{"formula": "U2N2Se", "sg": "P-3m1", "xc": "r2SCAN", "volume per atom [Å³/atom]": 17.9}
{"formula": "Pb2ZnF6", "sg": "Imm2", "xc": "HSE06", "volume per atom [Å³/atom]": 14.8}
{"formula": "KNi2Te3", "sg": "P-3m1", "xc": "PBE", "volume per atom [Å³/atom]": 29.4}
{"formula": "KNi3P2", "sg": "P-3m1", "xc": "LDA", "volume per atom [Å³/atom]": 15.1}
{"formula": "BaTcO3Cl3", "sg": "P31c", "xc": "r2SCAN+rVV10", "volume per atom [Å³/atom]": 23.2}
{"formula": "Pb2PtO4", "sg": "Pbam", "xc": "r2SCAN", "volume per atom [Å³/atom]": 16.5, "experimental value": "volume = 16.30 Å³/atom (diffraction)"}
{"formula": "EuZn2P2", "sg": "P-3m1", "xc": "r2SCAN", "volume per atom [Å³/atom]": 19.7}
{"formula": "YNi2P2", "sg": "I4/mmm", "xc": "r2SCAN", "volume per atom [Å³/atom]": 13.9}
{"formula": "KWO3", "sg": "Pm-3m", "xc": "PBE", "volume per atom [Å³/atom]": 12.4}
{"formula": "Fe2WTe4", "sg": "I-42m", "xc": "r2SCAN", "volume per atom [Å³/atom]": 30.3}
{"formula": "ZnB2O4 (zinc metaborate)", "sg": "Pc", "xc": "PBE", "volume per atom [Å³/atom]": 8.6}
{"formula": "FeRhO4", "sg": "Cmmm", "xc": "r2SCAN+U", "volume per atom [Å³/atom]": 10.4}
{"formula": "BaSrPI", "sg": "R-3m", "xc": "r2SCAN", "volume per atom [Å³/atom]": 37.7}
{"formula": "RbCu2I3", "sg": "Cmcm", "xc": "r2SCAN", "volume per atom [Å³/atom]": 34.7}
{"formula": "RbAuS2", "sg": "P4/mbm", "xc": "r2SCAN+rVV10", "volume per atom [Å³/atom]": 25.9}
{"formula": "NaMnN2", "sg": "I-42d", "xc": "r2SCAN", "volume per atom [Å³/atom]": 12.7}
{"formula": "K2Sn2O3", "sg": "I213", "xc": "PBE", "volume per atom [Å³/atom]": 22.1, "experimental value": "K2Sn2O3 (R-3m): volume = 21.28 Å³/atom (diffraction)"}
{"formula": "L12 Co3Pt", "xc": "PBE", "volume per atom [Å³/atom]": 12.3}
{"formula": "Na2TiCl4", "sg": "Pbam", "xc": "r2SCAN", "volume per atom [Å³/atom]": 22.6, "experimental value": "volume = 22.92 Å³/atom (diffraction)"}
{"formula": "K2PdTe2", "sg": "Immm", "xc": "PBEsol", "volume per atom [Å³/atom]": 31.8}
{"formula": "SrCo(TeO3)2", "sg": "P2_1/c", "xc": "r2SCAN+U", "volume per atom [Å³/atom]": 14.7}
{"formula": "Ca3CoFe8O16", "sg": "R3m", "xc": "r2SCAN", "volume per atom [Å³/atom]": 11.7}
{"formula": "Lu3ZnP3S", "sg": "R3m", "xc": "r2SCAN+rVV10", "volume per atom [Å³/atom]": 20.6}
{"formula": "KYF4", "sg": "I41/amd", "xc": "PBE", "volume per atom [Å³/atom]": 15.5, "experimental value": "KYF4 (P32): volume = 16.39 Å³/atom (293 K, diffraction)"}
{"formula": "LuBiCl6", "sg": "P2_1/m", "xc": "r2SCAN+rVV10", "volume per atom [Å³/atom]": 24.0}
{"formula": "CsAgCl2", "sg": "C2/c", "xc": "r2SCAN", "volume per atom [Å³/atom]": 32.3, "experimental value": "CsAgCl2 (Cmcm): volume = 29.84 Å³/atom (diffraction)"}
{"formula": "Li4CuCl5", "sg": "P2/m", "xc": "PBEsol", "volume per atom [Å³/atom]": 16.8}
{"formula": "SrNi12Si6", "sg": "R-3m", "xc": "PBE", "volume per atom [Å³/atom]": 13.2}
{"formula": "Fe3VO6", "sg": "P1", "xc": "r2SCAN+U", "volume per atom [Å³/atom]": 10.9}
{"formula": "Ca3Cu2Al7", "sg": "R-3m", "xc": "r2SCAN", "volume per atom [Å³/atom]": 19.1}
{"formula": "Eu2BrF3", "sg": "P-3m1", "xc": "r2SCAN+rVV10", "volume per atom [Å³/atom]": 17.9}
{"formula": "Na2CuAuO4", "sg": "P2/c", "xc": "r2SCAN+rVV10", "volume per atom [Å³/atom]": 12.2}